{"formula": "rutile titanium dioxide", "sg": "P42/mnm, no. 136", "case": "(001)-plane biaxial strain: -0.5%", "xc": "r²SCAN+D3(BJ)", "average volume per atom [Å^3/atom]": 10.3, "experiment": "unstrained TiO2 (P42/mnm): volume = 10.41 Å³/atom (diffraction)"}
{"formula": "ScAg2", "sg": "I4/mmm", "case": "on the lattice of ScCu2", "xc": "GGA-PBE", "average distance from each atom to its closest neighbor [angstrom]": 2.715, "mean distance d_avg of the 10 nearest atoms from the Ag site [angstrom]": 2.729}
{"formula": "K2NiF4-type calcium orthogermanate", "sg": "I4/mmm, no. 139", "case": "under 15 GPa", "xc": "GGA-PBEsol", "relative volume change [%]": -8.060}
{"formula": "SnSi5C6", "sg": "C2", "xc": "r²SCAN", "cell length a [angstrom]": 9.972, "length of lattice vector b [angstrom]": 4.471, "lattice parameter c [angstrom]": 6.316, "calculated density [g/cc]": 4.115, "average distance from each atom to its closest neighbor [angstrom]": 1.904, "interaxial angle β in the conventional cell [deg]": 108.3}
{"formula": "ScNi5", "sg": "P6/mmm", "xc": "r²SCAN", "magnetization M [Bohr magnetons per atom]": 0.32}
{"formula": "Sn3ZnO4", "sg": "P4mm, no. 99", "xc": "rVV10", "average volume per atom [Å^3/atom]": 18.1}
{"formula": "Hf2SnO6", "sg": "I4/mmm, no. 139", "case": "under 4 GPa", "xc": "CHGNet 0.3.0 (machine-learned potential)", "average volume per atom [Å^3/atom]": 10.8}
{"formula": "LaTaCoAu", "sg": "Amm2", "xc": "MACE-MPA-0 (machine-learned potential)", "E_f [eV per atom]": -0.04}